We ran SevenNet-l3i5 (machine-learned potential) on Mg3Y3PtCu2 in P-62m (pressurized to 2 GPa) (remark: doubtful: it relaxed to a cell whose proportions differ from the given one's by over 8%) and found that its volume per atom is 21.0 Å³ per atom. When Li2SiWO6 in R3 is calculated with PBEsol, the volume per atom is 9.7 Å³ per atom. When gallium orthovanadate (GaVO4) in Cmcm (+1.5% axial strain in the [100] direction) is calculated with PET-OMat-S+D3(BJ) (machine-learned potential), the volume per atom is 11.9 Å³ per atom. When CoIr3 in Pm-3m (biaxially strained by +1.2% in the (001) plane) is calculated with SCAN+rVV10, the volume per atom is 12.9 Å³ per atom. When Mg3ZnPb2S4Se2 in P1 is calculated with PET-OMat-S (machine-learned potential), the volume per atom is 27.1 Å³ per atom. When NpIr2 in R-3m is calculated with PET-OMat-S (machine-learned potential), the volume per atom is 17.9 Å³ per atom. When NpIr2 (Fd-3m) is measured, the volume is 17.46 Å³/atom (diffraction). When dizinc stannate (Zn2SnO4) in C2/m is calculated with PBEsol, the volume per atom is 12.5 Å³ per atom. When gallium orthoniobate (GaNbO4) in P2/c is calculated with MACE-MPA-0 (machine-learned potential), the volume per atom is 11.1 Å³ per atom. In experiments on GaNbO4 (C2), the volume is 12.59 Å³/atom (diffraction). When LiVIrAl in F-43m is calculated with optB86b-vdW, the volume per atom is 13.2 Å³ per atom. When cinnabar (mercury(II) sulfide) (pressurized to 0.5 GPa) is calculated with optPBE-vdW, the volume per atom is 25.6 Å³ per atom. Measurements on HgS (P3221) at ambient pressure find a volume of 23.55 Å³/atom (diffraction). When elemental selenium (Se) in R-3m (pressurized to 2 GPa) is calculated with PET-MAD-S 1.6+D3(BJ) (machine-learned potential), the volume per atom is 24.1 Å³ per atom. As measured, Se (P21/c) at ambient pressure has a volume of 30.28 Å³/atom (diffraction). When Ti5WRu4 in P4/mmm is calculated with MACE-MPA-0 (machine-learned potential), the volume per atom is 14.8 Å³ per atom. When In4Ga2AlAs7 in C2 is calculated with MACE-MPA-0 (machine-learned potential), the volume per atom is 27.0 Å³ per atom. When SrMg5Bi4 in P-3m1 is calculated with SevenNet-l3i5 (machine-learned potential), the volume per atom is 31.0 Å³ per atom. When Li2MgCdBi2 in P-4m2 is calculated with LDA, the volume per atom is 25.3 Å³ per atom. We ran PBEsol on Mo4GeC2P in P-6m2 and found that its volume per atom is 12.7 Å³ per atom.